We ran DFT-r2SCAN on Tl2SrO2 (P-3m1) and found that its enthalpy of formation is -1.62 eV/atom.

Experiment gives GeI2 (P-3m1) a formation enthalpy of -77.83 kJ/mol, or -0.2689 eV/atom (powder, 298 K, solution calorimetry). When 2H-germanium diiodide is calculated with DFT-r2SCAN, the enthalpy of formation is -0.31 eV/atom.

We ran r²SCAN+U on Na3Cr4F12 (#148) and found that its enthalpy of formation is -2.86 eV/atom.

When Ba3NiOs2O9 (#164) is calculated with r²SCAN+U, the enthalpy of formation is -2.17 eV/atom.

We ran DFT-r2SCAN on SrHfTeO6 (#149) and found that its enthalpy of formation is -2.56 eV/atom.

We ran DFT-r2SCAN on Y2CdGe2 (#127) and found that its enthalpy of formation is -0.82 eV/atom.

We ran DFT-r2SCAN on Sc2Ni2Si (#43) and found that its enthalpy of formation is -0.70 eV/atom.

When Na2BaSiO4 (#2) is calculated with DFT-r2SCAN, the enthalpy of formation is -2.64 eV/atom.